{"compound": "Al2AsSb", "space_group": "P3m1, trigonal", "system": "-1% biaxial strain parallel to (0001)", "method": "DFT-r2SCAN", "strain normal to the (0001) plane [%]": 0.436}
{"compound": "Ag3Al2La", "space_group": "P6/mmm, hexagonal", "measured": "volume = 20.21 Å³/atom (diffraction)", "method": "rev-vdW-DF2", "volume [Å³ per atom]": 20.7}